Computed values

## spinel ZnFe2O4 [Fd-3m]
BEEF-vdW results
remark: without LO-TO splitting
highest zone-center phonon: 593 cm⁻¹
measured: highest zone-centre phonon = 647 cm⁻¹ (spinel, 300 K, Raman spectroscopy)